DFT results

As measured, ThFe4Al8 (I4/mmm) has an ordered moment of 1 μB (powder, for Fe, 1.5 K, neutron diffraction). We ran PBEsol on ThFe4Al8 (space group C2/m) (remark: doubtful: it relaxed to a cell whose proportions differ from the given one's by over 8%) and found that its density of electronic states g(E) within roughly 0.4 eV on either side of the Fermi level is 0.578 states/eV per atom, its electron spin polarization in an energy window around E_F is -28.44 % and its highest spin moment of any atom is 1.384 μB.
We ran LDA on Al replacing Cd in CCdSiTe (space group R3m, no. 160) (1 out of 7) and found that its density of electronic states g(E) within roughly 0.4 eV on either side of the Fermi level is 0.185 states/eV per atom.